Calculated properties

tetragonal Ce<sub>2</sub>CoGa<sub>9</sub>Ge<sub>2</sub> (space group P4/nmm, no. 129) | r2SCAN meta-GGA | volume 19 Å³/atom; vs experiment: volume = 19.04 Å³/atom (173 K, diffraction)
rhombohedral Ca<sub>2</sub>TmBiO<sub>6</sub> (space group R3, no. 146) | r2SCAN meta-GGA | volume 14 Å³/atom
hexagonal LiNiGa (space group P6<sub>3</sub>/mmc, no. 194) | r2SCAN meta-GGA | volume 12 Å³/atom
Rb2AuF (space group Pnma) | r²SCAN+rVV10 | volume 31 Å³/atom
tetragonal Ti<sub>2</sub>Pd<sub>2</sub>InSb (space group I-42d, no. 122) | r2SCAN meta-GGA | volume 20 Å³/atom
tetragonal LaRhIr<sub>2</sub>B (space group P4/mmm, no. 123) | r2SCAN meta-GGA | volume 16 Å³/atom
orthorhombic GdSn<sub>2</sub> (space group Cmcm, no. 63) | r2SCAN meta-GGA | volume 27 Å³/atom
monoclinic La<sub>6</sub>SnAs<sub>2</sub>Te<sub>3</sub> (space group C2/m, no. 12) | r²SCAN+rVV10 | volume 33 Å³/atom
Sc2Ni3Ru (space group P63/mmc) | r2SCAN meta-GGA | volume 14 Å³/atom
tetragonal Sc<sub>9</sub>In<sub>2</sub>Al (space group P4/mmm, no. 123) | r2SCAN meta-GGA | volume 23 Å³/atom
monoclinic RhIr<sub>5</sub>B<sub>4</sub> (space group C2/m, no. 12) | r2SCAN meta-GGA | volume 12 Å³/atom
tetragonal LaRhSn<sub>3</sub> (space group I4mm, no. 107) | r2SCAN meta-GGA | volume 25 Å³/atom
orthorhombic CsAc<sub>2</sub>F<sub>7</sub> (space group Cmmm, no. 65) | r2SCAN meta-GGA | volume 23 Å³/atom
triclinic NaLaRu<sub>2</sub>O<sub>8</sub> (space group P1, no. 1) | r2SCAN meta-GGA | volume 13 Å³/atom
cubic Dy<sub>4</sub>Rh<sub>7</sub>Ge<sub>6</sub> (space group Im-3m, no. 229) | r2SCAN meta-GGA | volume 17 Å³/atom
orthorhombic Ti<sub>3</sub>ZnGa<sub>4</sub> (space group Pmna, no. 53) | r2SCAN meta-GGA | volume 15 Å³/atom
Ca2Au3Al (space group Fmmm) | r2SCAN meta-GGA | volume 22 Å³/atom
rhombohedral MgCuGa<sub>2</sub> (space group R3m, no. 160) | r2SCAN meta-GGA | volume 17 Å³/atom
orthorhombic BaCuAl (space group Pnma, no. 62) | r2SCAN meta-GGA | volume 28 Å³/atom
tetragonal Sr<sub>2</sub>Pt<sub>3</sub>AuAl<sub>4</sub> (space group P-4m2, no. 115) | r2SCAN meta-GGA | volume 20 Å³/atom
trigonal BaCuO<sub>2</sub> (barium cuprate) (space group P3<sub>1</sub>21, no. 152) | r²SCAN+U | volume 16 Å³/atom
CsLaO2 (space group R-3m) | r2SCAN meta-GGA | volume 21 Å³/atom
tetragonal NbMnNi<sub>6</sub> (space group P4/mmm, no. 123) | r2SCAN meta-GGA | volume 12 Å³/atom
AgInCl4 (space group P-42c) | r²SCAN+rVV10 | volume 29 Å³/atom